Calculated properties

CuAl (P6̄m2) by EAM (force field) → average volume per atom 13 Å³/atom [experiment: CuAl (C2/m): volume = 14.03 Å³/atom (diffraction)]
NbZr₃C₄ (R3̄m), biaxially strained by +2% in the (0001) plane by DFT-PBEsol → average volume per atom 13 Å³/atom
NiTi₇Si₈ (Pm), biaxially strained by +1.2% in the (001) plane by DFT-PBEsol → average volume per atom 14 Å³/atom
Mo₃Ti₃Si₅ (Cm), at p = 3 GPa by PET-OMat-S (machine-learned potential) (remark: doubtful: the cells may differ in a second way, such as a distortion that only some of them made, so their differences needn't come from the stated change) → average volume per atom 16 Å³/atom
TiHfCN (P4/mmm) by MS2 → average volume per atom 11 Å³/atom
AgCuIn (Imma) by PW91 → average volume per atom 18 Å³/atom
low quartz (SiO₂), biaxially strained by +2% in the (0001) plane by DFT (LDA) → average volume per atom 12 Å³/atom [experiment: unstrained SiO2 (P3121): volume = 12.58 Å³/atom (diffraction)]
GeBi₄Te₇ (P3̄m1) by GFN1-xTB (tight binding) → average volume per atom 29 Å³/atom
SbIn₂Bi₃ (P6̄m2), biaxially strained by +3% in the (101̄0) plane by DFT-PBE → average volume per atom 33 Å³/atom
SnAl₂Cd₃O₈ (Cm) by DFT-PBEsol → average volume per atom 12 Å³/atom
ZrLi₄CO₆ (C2), at p = 16 GPa by r2SCAN+SOC → average volume per atom 9 Å³/atom
AgZr₃ (Pm3̄m), biaxially strained by -1.5% in the (001) plane by DFT-r2SCAN → average volume per atom 21 Å³/atom [experiment: unstrained AgZr3 (P4/mmm): volume = 20.78 Å³/atom (diffraction)]
MoAs (P6₃/mmc) by DFT-PBE → average volume per atom 16 Å³/atom
inverse spinel Mg2SnO4 (Imma) by DFT-PBE → average volume per atom 12 Å³/atom
Ta3SiC4 (P-43m) by PET-OMat-S (machine-learned potential) → average volume per atom 13 Å³/atom
VPbN₂ (R3̄m) by PET-OMat-S (machine-learned potential) → average volume per atom 13 Å³/atom